First-principles data

## Cd7S8Se8SnZn8 (space group P1)
r2SCAN results
mean atomic volume: 24.2 Å^3/atom

## SrCaSiO4 (strontium calcium orthosilicate) (space group Pnma)
r2SCAN results
mean atomic volume: 14.9 Å^3/atom
lab value: SrCaSiO4 (Pna21): volume 13.21 Å³/atom (diffraction)

## Li2GeTe3 (space group C2/m)
r²SCAN+rVV10 results
mean atomic volume: 24.6 Å^3/atom

## Bi3La10Sn3 (space group P-62m)
r²SCAN+rVV10 results
mean atomic volume: 34.2 Å^3/atom

## O2Sc5 (space group C2/c)
r²SCAN+rVV10 results
mean atomic volume: 16.6 Å^3/atom

## Ag16Cu8RhP7Se32 (space group P1)
r2SCAN results
mean atomic volume: 22.9 Å^3/atom

## HgMg4Se5 (space group P3m1)
r²SCAN+rVV10 results
mean atomic volume: 26.6 Å^3/atom

## Ni2BiSb (space group P-6m2), no spin
r²SCAN+rVV10 results
mean atomic volume: 17.9 Å^3/atom

## MgN2Ti (space group R-3m)
r2SCAN results
mean atomic volume: 9.8 Å^3/atom

## double perovskite barium indium tantalate
HSE06 results
mean atomic volume: 14.2 Å^3/atom

## cubic cadmium difluoride
r2SCAN results
mean atomic volume: 13.0 Å^3/atom
lab value: volume 13.03 Å³/atom (diffraction)

## K3AsSe3 (space group P213)
r²SCAN+rVV10 results
mean atomic volume: 31.9 Å^3/atom

## Mg4SSe3 (space group Pmm2)
r²SCAN+rVV10 results
mean atomic volume: 25.1 Å^3/atom

## CaV2O4 (space group P21/c)
r²SCAN+U results
mean atomic volume: 10.6 Å^3/atom
lab value: CaV2O4 (Pnma): volume 10.54 Å³/atom (diffraction)

## Hg2MoO3(SeO3) (space group Pbcm)
r2SCAN results
mean atomic volume: 15.8 Å^3/atom

## CaCo3Mg4O32P8Sr4 (space group P1)
r²SCAN+U results
mean atomic volume: 12.0 Å^3/atom

## CrOSe2Y (space group C2/m)
r2SCAN results
mean atomic volume: 17.6 Å^3/atom

## Cu2FeO4 (space group Imma)
r²SCAN+U results
mean atomic volume: 10.2 Å^3/atom

## ZrNb7Ga24 (space group P4/mmm)
r2SCAN results
mean atomic volume: 15.8 Å^3/atom

## alpha-stannous selenide
r²SCAN+rVV10 results
mean atomic volume: 27.2 Å^3/atom
lab value: SnSe (Fm-3m): volume 27.27 Å³/atom (diffraction)

## rock salt lutetium monotelluride
r²SCAN+rVV10 results
mean atomic volume: 26.9 Å^3/atom
lab value: volume 26.48 Å³/atom (diffraction)

## C15 HfW2 (space group Fd-3m)
r2SCAN results
mean atomic volume: 18.2 Å^3/atom
lab value: volume 18.28 Å³/atom (diffraction)

## Ca8CuIn4Se20Tm4 (space group P1), without spin polarization
r²SCAN+rVV10 results
mean atomic volume: 25.3 Å^3/atom

## Na2TeO3 (sodium tellurate(IV)) (space group P21/c)
r²SCAN+rVV10 results
mean atomic volume: 13.9 Å^3/atom
lab value: volume 14.67 Å³/atom (diffraction)